With PBEsol, we obtain for manganese selenate [Cmcm, #63] (spins ferromagnetic) a volume per atom of 13 Å3/atom. As measured, MnSeO4 (Pnma) has a volume of 13.39 Å³/atom (diffraction).
Calculations on SbFeO2F2 [C2/c, #15] (at 8 GPa) with LDA yield a max. atomic spin moment m_s of 3.803 μ_B.
Calculations on CoCu2Al3 [P4/mmm, #123] with PBEsol yield a N(E) within ~0.2 eV of E_F of 0.344 states/eV per atom, a spin polarization near the Fermi level of -16.73 % and a max. atomic spin moment m_s of 0.442 μ_B.
With GFN1-xTB (tight binding), we obtain for ordered Ge0.5Si2.5N4 [R-3m, #166] an average electron effective mass of 0.38 m_0.
Calculations on ordered Cd0.5Zn0.5Cl2 [I-4, #82] (-0.5% biaxial strain in the (100) plane) with PBEsol yield a unit-cell edge length c of 10.48 angstrom, a mass density of 3.201 g/cm3, an average nearest-neighbor distance of 2.299 angstrom, a minimum distance from Zn to its nearest neighbors of 2.263 angstrom and a largest Zn–ligand distance in the first coordination shell of 2.264 angstrom.
With HSE06@PBE, we obtain for 2H-SiC [P63mc] (-0.75% biaxial strain in the (0001) plane) a calculated bandgap energy of 3.1 eV. In the lab, unstrained SiC (2H, P63mc) shows a band gap of 3.2 eV.
With AM05, we obtain for InAlS3 [P63/mmc] (+1% uniaxial strain along [11-20], other dimensions held) a calculated bandgap energy of 1.0 eV.
Calculations on LiMnAs [P4/nmm, #129] with AM05 (remark: doubtful: it includes the strain energy of another functional's geometry) yield a formation energy of -0.4 eV atom⁻¹.
Calculations on InGaAlN3 [Cm, #8] with PBE+D3 yield a calculated smallest direct gap of 1.317 eV.
With PBE0, we obtain for LaYCr2O6 [R3, #146] (at 5 GPa) a magnetization M of 0.0 μ_B/atom.
Calculations on Hf5Si3 [P63/mcm] with PBE yield a N(E) within ~0.4 eV of E_F of 0.473 states/eV per atom.
With PBE, we obtain for LuGaYN3 [Imm2] a volume per atom of 13 Å3/atom.
With LDA, we obtain for Cd6ZnS7 [I-4m2, #119] (-2% biaxial strain in the (110) plane) an orientationally averaged effective hole mass (harmonic average) of 0.265 m_0, a total energy per atom referenced to zero strain of 3.691 meV atom⁻¹ and a mean in-plane stress σ_∥ (positive = tensile) of -1.200 GPa.
With PBE, we obtain for cassiterite (tin dioxide) (-2.4% biaxial strain in the (110) plane) a calculated smallest direct gap of 1.095 eV. Experimentally, unstrained SnO2 (rutile, P42/mnm) has a band gap of 3.59 eV (direct forbidden).
Calculations on IrCo2Si6 [P-3m1] (at 5 GPa) with PBE yield a unit-cell edge length a of 3.834 angstrom, a unit-cell edge length c of 9.500 angstrom, a mass density of 6.571 g/cm3, an average nearest-neighbor distance of 2.301 angstrom and an average nearest-neighbor distance at the 8-coordinate Ir site of 2.444 angstrom.
Calculations on ZrNbMo2N4 [P2/m, #10] with r2SCAN yield a N(E) within ~0.2 eV of E_F of 0.311 states/eV per atom.
With PET-MAD-S 1.6 (machine-learned potential), we obtain for TaSi3C4 [P3m1] (+1.6% uniaxial strain along [0001]) a volume per atom of 11 Å3/atom.
Calculations on alpha-molybdenum disilicide [I4/mmm, #139] (+2.4% uniaxial strain along [001]) with TPSS yield a N(E) within ~0.2 eV of E_F of 0.103 states/eV per atom, a total energy per atom referenced to zero strain of 10.79 meV atom⁻¹ and a uniaxial normal stress (compression negative) of 10.73 GPa.
Calculations on CoNiO2 [R-3m, #166] (-3.6% biaxial strain in the (0001) plane) with revPBE yield a calculated bandgap energy of 0.0 eV.
With HSE06, we obtain for nickel tungstate [P2/c, #13] (-1.2% uniaxial strain along [001]) a max. atomic spin moment m_s of 1.727 μ_B. As measured, unstrained NiWO4 (P2/c) has an ordered moment of 2.25 μB (single crystal, for Ni, single-crystal neutron diffraction).
Calculations on Cd3Mg3P4 [P-42m] with PBEsol (remark: doubtful: the gap is so narrow that the bands may be inverted) yield an average electron effective mass of 0.05 m_0.
Calculations on In2AlN3 [I-4m2] with r2SCAN yield an average electron effective mass of 0.12 m_0.
With PBEsol, we obtain for ordered CsGaBr1.5Cl1.5 [Fmm2, #42] an average electron effective mass of 0.28 m_0.
Calculations on IrO2 [Pa-3] with PBE yield a N(E) within ~0.4 eV of E_F of 0.624 states/eV per atom.